{"compound": "SrSnNb2O6", "space_group": "R3m", "system": "P = 4 GPa", "method": "DFT-r2SCAN", "density [g/cm³]": 5.859, "average nearest-neighbor distance [Å]": 2.104, "mean Nb-site bond distance (CN = 6) [Å]": 2.001}
{"compound": "Zn2MnO3", "space_group": "P-3m1", "method": "PET-OMat-S (machine-learned potential)", "mean atomic volume [Å³/atom]": 10.6}
{"compound": "Nb3MoC4", "space_group": "I4/mmm", "method": "MS1", "mean atomic volume [Å³/atom]": 11.0}
{"compound": "HfTa2SiC4", "space_group": "P3m1", "method": "PET-MAD-S 1.6 (machine-learned potential)", "incompressibility [GPa]": 194}
{"compound": "MgCd4STe4", "space_group": "I-4m2", "method": "SevenNet-l3i5 (machine-learned potential)", "mean atomic volume [Å³/atom]": 33.7}
{"compound": "ReMoS2Se2", "space_group": "R3m", "method": "DFT (LDA)", "remark": "doubtful: it includes the strain energy of another functional's geometry", "formation energy per atom [eV/atom]": -0.58}
{"compound": "YMnSb2", "space_group": "P4/nmm", "method": "DFT-HSE06", "DOS near EF (about ±0.2 eV) [states/eV per atom]": 0.373, "degree of spin polarisation around EF [%]": 5.18, "largest local spin magnetic moment μ_spin [μ_B]": 4.135}
{"compound": "Ru2RhNiAl4", "space_group": "P4mm", "method": "DFT-PBEsol", "G_VRH [GPa]": 110.9, "E_VRH [GPa]": 281.6, "C11 [GPa]": 320.0, "C12 [GPa]": 149.9, "C13 [GPa]": 135.3, "C33 [GPa]": 350.2}
{"compound": "MgTiAg4", "space_group": "Cmmm", "system": "under uniaxial strain of +0.75% in the [100] direction", "method": "r2SCAN+SOC", "theoretical bandgap [eV]": 0.00}
{"compound": "wurtzite mercuric sulfide", "method": "DFT-r2SCAN", "mean atomic volume [Å³/atom]": 26.2, "lab value": "HgS (F-43m): volume = 25.05 Å³/atom (diffraction)"}
{"compound": "GePb8C3", "space_group": "P3m1", "method": "DFT-r2SCAN", "formation energy per atom [eV/atom]": 0.77}
{"compound": "Ba2Au6AlTl5", "space_group": "Pm", "method": "DFT-r2SCAN", "density [g/cm³]": 11.66, "average nearest-neighbor distance [Å]": 2.877, "lattice constant a [Å]": 8.083, "lattice parameter b [Å]": 4.693, "lattice parameter c [Å]": 9.409, "lattice angle β of the conventional cell [degrees]": 91.67}
{"compound": "Ba2TiSnO6", "space_group": "P4/mmm", "system": "under +3.6% shear between [001] and [110]", "method": "rigid-ion Morse (force field)", "E(ε) − E(0) [meV/atom]": 6.070, "τ_shear [GPa]": 4.031}
{"compound": "CrB3", "space_group": "R-3m", "method": "DFT-PBEsol", "mean atomic volume [Å³/atom]": 7.3}
{"compound": "diantimony trioxide (Sb2O3)", "space_group": "P6_3mc", "method": "DFT-HSE06", "theoretical bandgap [eV]": 1.64, "lab value": "Sb2O3 (senarmontite, Fd-3m): band gap = 4.2 eV"}
{"compound": "Hf4CN2", "space_group": "P1", "system": "P1 atomic arrangement with 75% mixed pairs", "method": "optB88-vdW", "remark": "doubtful: it includes the strain energy of another functional's geometry", "energy relative to the ordered C2/m structure [meV/atom]": -19.79}
{"compound": "Ni5In2Sn", "space_group": "I4/mmm", "method": "PET-OMat-S (machine-learned potential)", "incompressibility [GPa]": 137}
{"compound": "Mg2Cd2HgTe5", "space_group": "Cm", "method": "DFT-PBEsol", "formation energy per atom [eV/atom]": -0.50}
{"compound": "RbCeTe2", "space_group": "R-3m", "method": "DFT-HSE06", "net magnetic moment μ [μB/atom]": 0.25}
{"compound": "WCr2PtC", "space_group": "P4/mmm", "system": "same cell size and shape as WCr2PtN", "method": "MACE-MPA-0 (machine-learned potential)", "incompressibility [GPa]": 319}
{"compound": "Ag2AlH5", "space_group": "P4/mmm", "system": "same cell size and shape as Na2AlH5", "method": "mBEEF", "theoretical direct band gap [eV]": 0.393}
{"compound": "Sn3SSe5", "space_group": "Cm", "method": "r2SCAN+D3(BJ)", "remark": "doubtful", "CBM effective mass [m_0]": 0.34}
{"compound": "NpTeO5", "system": "atomically thin sheet", "method": "DFT-HSE06", "largest local spin magnetic moment μ_spin [μ_B]": 1.108}
{"compound": "Hf3S4Te2", "space_group": "C2/m", "method": "r2SCAN+D3(BJ)", "mean atomic volume [Å³/atom]": 26.4}
{"compound": "LaSn", "space_group": "Pm-3m", "method": "DFT-r2SCAN", "mean atomic volume [Å³/atom]": 31.3}
{"compound": "nickel germanide (NiGe)", "space_group": "P2_13", "system": "under uniaxial strain of -2% in the [111] direction", "method": "DFT-PBEsol", "mean atomic volume [Å³/atom]": 12.6, "lab value": "unstrained NiGe (Pnma): volume = 13.40 Å³/atom (diffraction)"}
{"compound": "Mg3Al2S6", "space_group": "R3", "method": "DFT-PBEsol", "CBM effective mass [m_0]": 0.30}
{"compound": "Mn7Co", "space_group": "I4/mmm", "method": "DFT-PBEsol", "theoretical bandgap [eV]": 0.00}
{"compound": "SnGe3Te4", "space_group": "R-3m", "method": "DFT-r2SCAN", "formation energy per atom [eV/atom]": -0.06}
{"compound": "MnAl", "space_group": "Pm-3m", "system": "+1% biaxial strain in the (110) plane", "method": "rSCAN", "DOS near EF (about ±0.2 eV) [states/eV per atom]": 0.523, "average Fermi velocity [10⁵ m/s]": 5.525, "degree of spin polarisation around EF [%]": -39.86, "largest local spin magnetic moment μ_spin [μ_B]": 3.219, "lab value": "unstrained MnAl (τ, P4/mmm): ordered moment = 1.94 μB (for Mn)"}
{"compound": "MgPb3Sn2Se6", "space_group": "P3m1", "system": "-2% uniaxial strain along [11-20]", "method": "DFT-HSE06", "remark": "doubtful: the gap is so narrow that the bands may be crossed or inverted", "theoretical bandgap [eV]": 0.14}
{"compound": "trimanganese silicide (Mn3Si)", "space_group": "Pm-3n", "method": "rev-vdW-DF2", "formation energy per atom [eV/atom]": -0.28, "lab value": "Mn3Si (Fm-3m): formation enthalpy = -136.8 kJ/mol"}